La2IrSn8 (P4/mmm); r2SCAN; mean Bader basin volume V_Bader of La 22.5 Å³; mean Bader basin volume V_Bader of Ir 24.2 Å³; mean Bader basin volume V_Bader of Sn 26.8 Å³
LaScAl (P4/nmm); r2SCAN; La atomic magnetic moment μ(La) 0.08 μ_B; Sc atomic magnetic moment μ(Sc) 0.41 μ_B
Sc4Cu3Al (P4/mmm); r2SCAN; minimum scandium–copper bond distance d_min 2.80 Å; minimum scandium–aluminum bond distance d_min 2.88 Å
indium(II) telluride (InTe) (P6_3/mmc); r²SCAN+rVV10; hole eff. mass (ab plane) 1.1 m_e; hole effective mass along the c axis 0.10 m_e [expt.: InTe (I4/mcm): hole mass = 0.2 m_e (in the basal plane, ARPES), hole mass = 2 m_e (along c, ARPES)]
Mg6RhZn (I4/mmm); r2SCAN; electric field gradient (EFG) Vzz at rhodium nuclei -2.39 ×10²¹ V/m²; EFG asymmetry parameter η at the Rh site 0.00; electric field gradient (EFG) Vzz at zinc nuclei 2.76 ×10²¹ V/m²; EFG asymmetry parameter η at the Zn site 0.00; magnitude of the Zn quadrupole coupling constant 8.13 MHz; highest-frequency Zn NQR line 2.44 MHz
Cs2BeHfTe4 (Fddd); r²SCAN+rVV10; electric field gradient (EFG) Vzz at cesium nuclei 4.16 ×10²¹ V/m²; EFG asymmetry parameter η at the Cs site 0.67; magnitude of the Cs quadrupole coupling constant 0.345 MHz; highest-frequency Cs NQR line 0.070 MHz; electric field gradient (EFG) Vzz at beryllium nuclei -0.066 ×10²¹ V/m²; EFG asymmetry parameter η at the Be site 0.19
Pd4Cu5Ag (P4/mmm); r2SCAN; cell volume per atom 13.4 Å3/atom
NaBiB2O5 (C2); r2SCAN; theoretical Eg^dir 4.61 eV; theoretical band gap in the presence of spin-orbit coupling 4.07 eV